DFT results

Measurements on unstrained Ag (Fm-3m) find a plasma energy of 9.2 eV (Drude fit with constant interband permittivity), a plasma energy of 9.1 eV (Drude model parameter) and a plasma energy of 8.9 eV (Drude fit to optical data). When elemental silver (Ag) in #225 ((001)-plane biaxial strain: -3%, cell clamped out of plane) is calculated with DFT-PBEsol, the DOS near E_F (about ±0.2 eV) is 0.252 states/eV per atom, the Fermi-surface average of v_F is 14.46 10⁵ m/s, the ħω_p (directional average) is 9.450 eV, the ω_p (basal plane) is 9.449 eV, the ħω_p,c is 9.453 eV and the directionally averaged resistivity–mean free path product is 8.064 10⁻¹⁶ Ω m².
We ran DFT-PBEsol on ordered ZnS0.5Te0.5 in #156 (pressurized to 1 GPa) and found that its lowest zone-center optical phonon frequency (negative if imaginary) is 47.50 cm-1, its direction-averaged lattice contribution to the thermal conductivity at room temperature is 9.806 W/m-K, its κ_L (⊥ c, 300 K) is 10.80 W/m-K and its isotropic average of the lattice thermal conductivity tensor at room temperature in the absence of isotopic disorder is 10.21 W/m-K.
As measured, ZrB2 (P6/mmm) has a resistivity of 9.2 μΩ cm (298 K). We ran DFT-PBEsol on AlB2-type zirconium diboride in #191 and found that its phonon contribution to the basal-plane electrical resistivity at room temperature is 4.494 uOhm cm, its phonon-limited resistivity along the c axis at room temperature is 5.645 uOhm cm, its λ_e-ph is 0.115 and its electron mean free path (EMFP) at room temperature is 50.83 nm.
We ran DFT-PBE on D022-Ga3Ti in #139 and found that its DOS near E_F (about ±0.2 eV) is 0.377 states/eV per atom and its Fermi-surface average of v_F is 5.369 10⁵ m/s.
When ordered Sc0.5Al0.5N in #115 ((001) in-plane biaxial strain of -1.6%) is calculated with PBE0, the calculated direct band gap is 5.063 eV.
In experiments on AuScSn (F-43m) at ambient pressure, the volume is 22.04 Å³/atom (diffraction). We ran PET-OMat-S (machine-learned potential) on half-Heusler AuScSn in #216 (pressurized to 0.5 GPa) and found that its cell volume per atom is 22.9 Å³ per atom.
When CaCd2Sb2 in #164 is calculated with DFT-HSE06 (remark: doubtful: the step to a band edge, which was taken from another method's bands, may not hold here), the calculated direct band gap is 0.829 eV.
We ran RPBE on MgCdS2 in P3m1 (-1.5% uniaxial strain along [0001]) and found that its calculated direct band gap is 2.109 eV.
Experimentally, unstrained In (I4/mmm) has a plasma energy of 10.9 eV (unrestricted Drude plus two-Lorentz fit). We ran DFT-PBEsol on In in I4/mmm (+0.5% biaxial strain in the (110) plane) and found that its DOS near E_F (about ±0.2 eV) is 0.446 states/eV per atom, its Fermi-surface average of v_F is 15.11 10⁵ m/s, its ħω_p (directional average) is 10.65 eV, its directionally averaged resistivity–mean free path product is 7.048 10⁻¹⁶ Ω m² and its direction-averaged in-plane stress σ_ip (positive for tension) is 0.313 GPa.
When LaPb2Sn in #123 is calculated with WC, the cell volume per atom is 28.7 Å³ per atom.
When AlInO3 in #160 ((0001) in-plane biaxial strain of +2.4%) is calculated with PW91, the strain energy is 12.23 meV per atom and the direction-averaged in-plane stress σ_ip (positive for tension) is 6.804 GPa.
When β-lithium antimonide (-0.8% strain applied along the [110] axis) is calculated with PBEsol+D3 (remark: doubtful: the result may have an error that comes from the set-up or the analysis), the electron effective mass m* is 0.36 m_0.
When unstrained CdF2 (Fm-3m) is measured, the smallest direct gap is 8.4 eV. We ran GW (G0W0@PBE) on fluorite cadmium(II) fluoride in #225 ((001) in-plane biaxial strain of +0.8%) and found that its calculated direct band gap is 6.096 eV.
When CdTe (F-43m) is measured, the band gap is 1.5 eV (zinc blende). When cubic cadmium telluride is calculated with DFT-PBE, the calculated E_g is 0.56 eV.
Measurements on RuZr (Pm-3m) find a volume of 17.16 Å³/atom (diffraction). We ran DFT-PBEsol on CsCl-type RuZr and found that its cell volume per atom is 16.9 Å³ per atom.
When AgCl4Rb3 in #221 is calculated with DFT-PBEsol (remark: doubtful), the directionally averaged hole effective mass (harmonic mean) is 1.105 m_0.
When hcp K in P63/mmc is calculated with DFT-r2SCAN, the DOS near E_F (about ±0.2 eV) is 0.688 states/eV per atom and the Fermi-surface average of v_F is 8.572 10⁵ m/s.
In experiments on unstrained BN (hexagonal layered, P63/mmc), the band gap is 6.08 eV (two-photon excitation spectroscopy). When w-BN in P63mc (-0.8% biaxial strain in the (11-20) plane) is calculated with mBJ, the calculated E_g is 6.65 eV.
In the lab, SrO (Fm-3m) shows a = 5.14 Å and a density of 5.1 g/cm³ (cubic, 298 K). When B1 strontia is calculated with DFT-PBEsol, the a-axis length is 5.123 Å, the mass density is 5.119 g/cm³, the mean nearest-neighbour (NN) spacing is 2.562 Å and the avg. distance from O to its 6 NNs is 2.562 Å.
When SiW in #221 is calculated with DFT-r2SCAN, the DOS near E_F (about ±0.2 eV) is 1.044 states/eV per atom, the ħω_p (directional average) is 8.144 eV and the directionally averaged resistivity–mean free path product is 4.550 10⁻¹⁶ Ω m².
When hexagonal lanthanum oxysulfide is calculated with DFT-PBEsol, the calculated E_g is 2.98 eV.
We ran DFT-PBEsol on Pb2TeSe in P4/mmm and found that its compression modulus is 49 GPa.
We ran DFT-PBEsol on GeNiTi half-Heusler (pressurized to 3 GPa) and found that its cell volume per atom is 14.3 Å³ per atom.
When MgSiO3 (enstatite, Pbca) is measured, the band gap is 8.8 eV (300 K, normal-incidence specular reflectance). We ran DFT-PBE on MgSiO3 in R-3c and found that its calculated direct band gap is 3.757 eV.